ordered Na₀.₂₅Rb₀.₇₅H (No. 42) / DFT-r2SCAN / ΔEf: -0.2 eV per atom
Zn₂PI (No. 187), pressure: 0.5 GPa / DFT-PBEsol / lattice parameter a: 3.768 angstrom / c lattice constant: 6.594 angstrom / crystallographic density Dx: 5.911 g/cm^3 / average nearest-neighbor distance: 2.613 angstrom / avg. NN distance at the P site (6 neighbors): 2.503 angstrom
Cr₂NbMoN₄ (No. 156) / rSCAN / cell volume per atom: 9 A^3/atom
CaBr2, sheet / SevenNet-0 (machine-learned potential) / mean 2D Young's modulus: 17.17 N/m
CaTaO₃ (No. 221), +1.5% uniaxial deformation along [110] / DFT-PBEsol / cell volume per atom: 13 A^3/atom
NbWSe₄, nanosheet / GFN1-xTB (tight binding) / density of states N(E) averaged over approximately EF ± 0.2 eV: 0.679 states/eV per atom
HgZn₂Te₃ (No. 186) / MACE-MPA-0 (machine-learned potential) / elastic stiffness coefficient c44: 15.64 GPa / isotropic Poisson ratio (VRH): 0.315 / longitudinal wave velocity of the polycrystalline aggregate: 3.270 km s⁻¹ / isotropic aggregate VS: 1.701 km s⁻¹ / θD^el: 178.3 K
CaF2-type cobalt disilicide, uniaxial ε_[111] = -3%, ε⊥ = 0 / GFN1-xTB (tight binding) / strain energy: 10.12 meV/atom / applied uniaxial stress (σ > 0 for tension): -8.455 GPa
Zr2NbC (P63/mmc) / PET-OMat-S (machine-learned potential) (remark: without LO-TO splitting) / maximum zone-center phonon frequency (no LO-TO splitting): 542 1/cm
Li2WO4 (Fd-3m), -2.4% biaxial strain in the (001) plane / optB88-vdW / cell volume per atom: 11 A^3/atom [experiment: unstrained Li2WO4 (C2/c): volume 10.36 Å³/atom (diffraction)]
bcc copper / EAM (force field) / structural energy difference ΔE relative to the fcc phase: 28.36 meV/atom
copper manganese tin sulfide (No. 42) / DFT-PBEsol / maximum spin magnetic moment on a single atom: 4.023 Bohr magnetons [experiment: Cu2MnSnS4 (I-42m): ordered moment 4.28 μB (for Mn, at 2 K, by neutron diffraction, on a single crystal)]
cubic PbVO₃, FM spin arrangement / revPBE / density of states N(E) averaged over approximately EF ± 0.4 eV: 0.392 states/eV per atom / spin polarization near EF: 27.61 % / maximum spin magnetic moment on a single atom: 0.361 Bohr magnetons
ZrTa₂Nb₃N₆ (No. 8) / PET-MAD-S 1.6 (machine-learned potential) / incompressibility: 243 GPa
ScGaO₃ (No. 161) / SCAN / calculated band gap: 4.5 eV
GdZnTl (No. 194), +1.6% equibiaxial strain in (0001), other strain components zero / PBE+U / maximum spin magnetic moment on a single atom: 7.271 Bohr magnetons